Calculated properties

compound & space group & case & method & result & experiment \\
\hline
SiPS2 & P2/m & start: r²SCAN & G₀W₀@r2SCAN & lowest direct QP gap from one-shot GW starting from r2SCAN 2.69 eV; Eg,dir − Eg (G0W0 on r2SCAN) 0.03 eV & - \\
rubidium cyanate (RbOCN) & Ima2 & - & r²SCAN & volumetric mass density 2.91 g cm⁻³; atomisation energy per atom 5.08 eV atom⁻¹ & - \\
RbCoF4 & P21/c & - & r2SCAN+U & volumetric mass density 4.08 g cm⁻³; energy above the lowest-energy combination of other phases -35 meV/atom & - \\
tetragonal yttrium oxychloride & P4/nmm & start: r²SCAN & G₀W₀@r2SCAN & lowest direct QP gap from one-shot GW starting from r2SCAN 7.32 eV; Eg,dir − Eg (G0W0 on r2SCAN) 0.03 eV & - \\
MgIr2 & P63/mmc & - & PBE & computed band gap 0.00 eV & - \\
Na2CrCl4 & Pbam & - & PBE & maximum local magnetic moment 3.39 μB; spontaneous magnetization 0.28 T; spin polarization ratio at the Fermi energy (absolute value) 100 %; E(lowest non-FM order) − E(FM) 2 meV per magnetic atom & - \\
Hf3Co2RhAs3 & P3m1 & - & r²SCAN & net spin moment 0.00 μB/atom & - \\
Sc3RhSi3 & C2/m & - & r²SCAN & computed band gap 0.00 eV & - \\
KAgLa2Se4 & R-3m & - & r²SCAN & net spin moment 0.00 μB/atom & - \\
ScMg5Au4 & P4/m & - & r²SCAN & atomic volume 18.6 Å³ per atom & - \\
LaAuO & P213 & - & r2SCAN+rVV10 & enthalpy of formation -2.15 eV atom⁻¹ & - \\
CaEu3Se4 & Cmmm & - & r2SCAN+rVV10 & atomic volume 27.6 Å³ per atom & - \\
Zr3W2Ir3 & P63/mcm & - & PBE & enthalpy of formation -0.54 eV atom⁻¹ & - \\
Tl2CdSnTe4 & I-42m & temperature: 300, doping: 20 & r2SCAN's bands with HSE06's correction to the gap (with spin-orbit coupling) & computed signed energy gap Eg including SOC (negative for overlapping bands) 0.69 eV & - \\
K3AuO2 & P42/mnm & - & PBE & enthalpy of formation -1.04 eV atom⁻¹ & - \\
RbGd2CuSe4 & Cmcm & - & r²SCAN & enthalpy of formation -1.74 eV atom⁻¹ & - \\
RbAgF6 & R-3 & - & HSE06 & computed band gap 3.68 eV & - \\
CsAg2TaTe4 & P2 & - & r²SCAN & atomic volume 40.6 Å³ per atom & - \\
bismuth(III) oxide (Bi2O3) & Pnma & - & r²SCAN & enthalpy of formation -1.17 eV atom⁻¹ & Bi2O3 (monoclinic, P21/c): formation enthalpy = -574 kJ/mol (298 K) \\
Ni4Rh5H3 & Immm & - & r²SCAN & enthalpy of formation 0.06 eV atom⁻¹ & - \\
wurtzite MnO & P63mc & - & r2SCAN+U+rVV10 & computed lowest direct bandgap 1.06 eV & - \\
Tl2HfF6 & C2/c & - & HSE06 & computed lowest direct bandgap 4.84 eV & - \\
high-temperature trivanadium pentoxide & - & - & r2SCAN+U & atomic volume 10.2 Å³ per atom & volume = 10.17 Å³/atom (diffraction) \\
MgSO4 & Pmn21 & - & HSE06 & net spin moment 0.00 μB/atom & - \\
NaCa7 & Im-3m & - & r²SCAN & enthalpy of formation 0.04 eV atom⁻¹ & - \\
NaAuF6 & R-3 & - & r²SCAN & computed band gap 2.89 eV & - \\
AgFeS2 & I-42d & - & r²SCAN & volumetric mass density 4.55 g cm⁻³; energy above the lowest-energy combination of other phases -30 meV/atom; atomisation energy per atom 3.80 eV atom⁻¹ & density = 4.53 g/cm³ (chalcopyrite) \\
Heusler Co2TiSn & Fm-3m & - & PBE & computed band gap 0.00 eV & - \\
barium yttrium oxide (BaY2O4) & Cmcm & - & r²SCAN & enthalpy of formation -3.54 eV atom⁻¹ & - \\
LiCeNi4As4 & Cmmm & - & r²SCAN & enthalpy of formation -0.62 eV atom⁻¹ & - \\
Cs2RbCl3 & P-3m1 & - & r2SCAN+rVV10 & enthalpy of formation -2.31 eV atom⁻¹ & - \\
LaC8 & Fddd & - & r²SCAN & net spin moment 0.00 μB/atom & - \\